Q: What does PET-OMAD-S (machine-learned potential) give for triclinic ordered KSbS<sub>0.5</sub>TeSe<sub>0.5</sub> (space group P1)?
A: The volume is 34.3 Å³/atom.

Task: estimate the optB86b-vdW result for trigonal SrBi<sub>2</sub>S<sub>6</sub> (space group P-31m) (+2% uniaxial strain along [1-100]).
Answer: theoretical bandgap 0.00 eV

Q: What does PET-OMat-S+D3(BJ) (machine-learned potential) give for monoclinic Ga<sub>2</sub>AlTe<sub>3</sub> (space group C2/m) (-2.4% uniaxial strain along [010])?
A: The softest optical mode frequency at q = 0 (negative if unstable) is 37.72 cm-1.

Task: estimate the r2SCAN meta-GGA result for tetragonal La<sub>3</sub>MnSb (space group P4mm) (remark: doubtful; without LO-TO splitting).
Answer: top zone-centre optical mode 244 cm-1

Task: estimate the r2SCAN meta-GGA result for trigonal ordered Ga<sub>2.5</sub>Al<sub>0.5</sub>NP<sub>2</sub> (space group P3m1).
Answer: formation energy per atom -0.37 eV/atom

Q: What does r2SCAN meta-GGA give for hexagonal NaBrF<sub>2</sub> (space group P6<sub>3</sub>/mmc) (at 4 GPa)?
A: The theoretical bandgap is 1.63 eV.

Task: estimate the DFT (PBEsol) result for rhombohedral CsRb<sub>2</sub>LaI<sub>6</sub> (space group R3) (remark: doubtful).
Answer: reciprocal of the direction-averaged inverse hole effective mass 5.704 m_0

Task: estimate the SevenNet-l3i5 (machine-learned potential) result for YAgO (space group P4/nmm).
Answer: formation energy per atom -1.94 eV/atom

Q: What does HSE06 hybrid DFT give for CrAl (space group Pm-3m) (remark: not the ground state)?
A: The net spin moment is 1.53 μB per atom.

Task: estimate the HSE06 hybrid DFT result for cubic RbCsHgTe (space group F-43m).
Answer: formation energy per atom -0.83 eV/atom

Task: estimate the EAM (force field) result for MoNiCuAl (space group F-43m).
Answer: arithmetic mean of the Voigt and Reuss shear moduli 38.19 GPa, E<sub>Hill</sub> 103.1 GPa, elastic constant C<sub>11</sub> 137.3 GPa, elastic constant C<sub>12</sub> 103.4 GPa, elastic constant C<sub>44</sub> 65.25 GPa and Voigt-Reuss-Hill Poisson ratio ν<sub>VRH</sub> 0.350

Task: estimate the r2SCAN meta-GGA result for AgGa2PTe2 (space group I-4m2).
Answer: formation energy per atom -0.33 eV/atom

Q: What does r2SCAN+D3(BJ) give for SrCa3SiGeO8 (space group C2)?
A: The enthalpy of mixing ΔH<sub>mix</sub> from the F222 end members Sr<sub>4</sub>SiGeO<sub>8</sub> and Ca<sub>4</sub>SiGeO<sub>8</sub> is 3.764 meV atom⁻¹.

Task: estimate the PET-OMAD-S (machine-learned potential) result for monoclinic Ga<sub>3</sub>BP<sub>4</sub> (space group Cm).
Answer: longitudinal sound velocity v<sub>l</sub> (polycrystalline) 6.435 km s⁻¹, S-wave velocity of the polycrystalline material 3.701 km s⁻¹ and θ<sub>D</sub>^el 469.6 K

Q: What does DFT-LDA give for tetragonal MoNiGe<sub>2</sub> (space group P4mm)?
A: The formation energy per atom is 0.04 eV/atom.

Task: estimate the HISS result for orthorhombic Sr<sub>6</sub>Cu<sub>2</sub>AuBi<sub>3</sub> (space group Immm).
Answer: theoretical minimum vertical band gap 0.391 eV

Task: estimate the PET-OMat-S (machine-learned potential) result for Ca2N2F (space group C2/c) (remark: without LO-TO splitting).
Answer: top zone-centre optical mode 1214 cm-1

Q: What does HSE06 hybrid DFT give for tetragonal HfAlC<sub>2</sub> (space group P4/mmm) (-1.2% uniaxial strain along [001])?
A: The density of states within about 0.2 eV of the Fermi energy is 0.508 states/eV per atom, the average electron speed at the Fermi level is 4.837 10⁵ m/s, the ΔE vs. the undeformed cell is 1.921 meV atom⁻¹ and the uniaxial normal stress (compression negative) is -4.451 GPa.

Task: estimate the DFT-LDA result for tetragonal Ba<sub>2</sub>ScTaO<sub>6</sub> (space group P4/mmm) (remark: doubtful).
Answer: reciprocal of the direction-averaged inverse hole effective mass 0.766 m_0

Q: What does SevenNet-0 (machine-learned potential) give for NbNi4Ga (space group C2/m) (+2% biaxial strain in the (010) plane) (remark: without LO-TO splitting)?
A: The top zone-centre optical mode is 243 cm-1.

Task: estimate the GW (G₀W₀@r2SCAN) result for ZnGa2SiN4 (space group I-42m) (on the lattice of ZnIn2SiN4).
Answer: theoretical minimum vertical band gap 2.803 eV

Task: estimate the MACE-MPA-0 (machine-learned potential) result for 2H-CuAlO<sub>2</sub> (-0.8% biaxial strain in the (10-10) plane).
Answer: volume 10.2 Å³/atom
In the lab, unstrained CuAlO2 (P63/mmc) shows a volume of 9.99 Å³/atom (diffraction).

Q: What does DFT-LDA give for tetragonal Na<sub>4</sub>OCl<sub>2</sub> (space group I4/mmm)?
A: The volume is 18.6 Å³/atom.

Task: estimate the DFT (PBEsol) result for monoclinic TlAsF<sub>4</sub> (space group C2).
Answer: bulk elastic modulus 13 GPa

Task: estimate the PBEsol+DMFT result for γ′-TiCo<sub>3</sub> (-1.5% biaxial strain in the (001) plane).
Answer: maximum dynamically screened moment of a d shell in the paramagnetic state 0.391 μ_B, largest instantaneous d-shell magnetic moment 1.616 μ_B and m*/m<sub>band</sub> 1.678

Q: What does r2SCAN meta-GGA give for rhombohedral Ba<sub>2</sub>OsBiO<sub>6</sub> (space group R-3) (remark: not the ground state)?
A: The volume is 15.4 Å³/atom.

Task: estimate the LDA (VWN) result for hexagonal ScTiN (space group P-6m2) (on the lattice of ScZrN) (remark: doubtful: the average over energy may be far from the value at the Fermi level itself, and can even change the other way).
Answer: density of states within about 0.2 eV of the Fermi energy 0.682 states/eV per atom

Q: What does r2SCAN meta-GGA give for tetragonal MgAg<sub>2</sub>TiS<sub>4</sub> (space group I-4) (remark: doubtful)?
A: The electron band mass is 1.23 m_0.

Task: estimate the rMS-RPBEl result for KInW2O8 (space group P-3m1).
Answer: formation energy per atom -1.91 eV/atom

Task: estimate the HSE06 hybrid DFT result for tetragonal YCo<sub>2</sub>P<sub>2</sub> (space group I4/mmm) (-0.8% biaxial strain in the (100) plane).
Answer: volume 13.5 Å³/atom

Task: estimate the AM05 result for orthorhombic NbRuNiCu (space group Pmmm) (remark: doubtful: the average over energy may be far from the value at the Fermi level itself, and can even change the other way).
Answer: density of states within about 0.2 eV of the Fermi energy 0.264 states/eV per atom

Q: What does HSE06 hybrid DFT give for orthorhombic LaLuZrGa<sub>2</sub> (space group F222)?
A: The theoretical bandgap is 0.00 eV.